First-principles data

rigid-ion Morse (force field) run on ZrGeO4 in I41/amd, #141, -0.5% biaxial strain in the (001) plane finished: energy relative to the unstrained cell = 0.941 meV/atom, mean in-plane stress, positive in tension = -2.565 GPa
DFT (LDA) run on VZn5 in Cmmm, #65 finished: volume = 12.8 Å³/atom
DFT-HSE06 run on B11 TiAg in P4/nmm, #129, +3.6% shear strain between [100] and [001] finished: lowest optical phonon at the zone centre (negative if imaginary) = 83.35 cm⁻¹
DFT-r2SCAN run on RuSn2 in I4/mcm, #140 finished: volume = 19.6 Å³/atom [experiment: volume = 19.37 Å³/atom (diffraction)]
rev-vdW-DF2 run on Nb2WSi6 in C222 (remark: doubtful: it includes the strain energy of another functional's geometry) finished: formation energy = -0.41 eV/atom
DFT-r2SCAN run on Al2C in P-3m1, #164 finished: density of states within about 0.2 eV of the Fermi level = 0.137 states/eV per atom, Drude plasma energy (mean over directions) = 4.337 eV, Drude plasma energy (in the basal plane) = 4.190 eV, Drude plasma energy (along c) = 4.618 eV, resistivity times mean free path, ρλ (mean over directions) = 22.68 10⁻¹⁶ Ω m², resistivity times mean free path, ρλ (in the basal plane) = 27.27 10⁻¹⁶ Ω m²
DD-r²SCANH run on Rb2AgAsF6 in Fm-3m, #225, on the lattice of Rb2NaAsF6 finished: calculated band gap = 5.33 eV
DFT-r2SCAN run on ZnAlAsS in R3m, #160, +3% biaxial strain in the (10-10) plane finished: energy relative to the unstrained cell = 16.97 meV/atom, mean in-plane stress, positive in tension = 4.128 GPa
DFT-HSE06 run on Ca3N2 in C2/m, #12 finished: calculated band gap = 2.38 eV [experiment: Ca3N2 (α, anti-bixbyite, Ia-3): band gap = 1.55 eV]
PBEsol0 run on monoclinic NiWO4, -2% biaxial strain in the (001) plane (remark: not the ground state) finished: calculated band gap = 3.96 eV [experiment: NiWO4 (P2/c): optical gap = 3.0 eV (from a Tauc plot that assumes an indirect gap, at room temperature, by optical absorption, on a platelet of compacted powder)]
DFT-PBEsol run on NiCoO2 in R-3m, +3.6% biaxial strain in the (0001) plane, other dimensions held finished: density of states within about 0.2 eV of the Fermi level = 0.545 states/eV per atom, mean Fermi velocity = 2.000 10⁵ m/s, energy relative to the unstrained cell = 29.38 meV/atom, mean in-plane stress, positive in tension = 12.96 GPa
DFT-r2SCAN run on BaBiBS4 in C2/m, #12 finished: volume = 25.6 Å³/atom [experiment: volume = 24.76 Å³/atom (293 K, diffraction)]
DFT-r2SCAN run on Mn3Si in Pm-3m, #221, on the lattice of Mn3Ge finished: lowest optical phonon at the zone centre (negative if imaginary) = 212.1 cm⁻¹
DFT-r2SCAN run on ordered Hf0.25Zr0.25Ti0.5TaGe in Amm2, #38, at 8 GPa finished: volume = 17.0 Å³/atom
PBEsol+SOC run on V3GaO8 in Cm, #8, -2.4% uniaxial strain along [010] finished: magnetic moment = 0.17 μB/atom
r²SCAN+D3(BJ) run on HfZrTiS6 in Cm, #8 finished: calculated band gap = 0.71 eV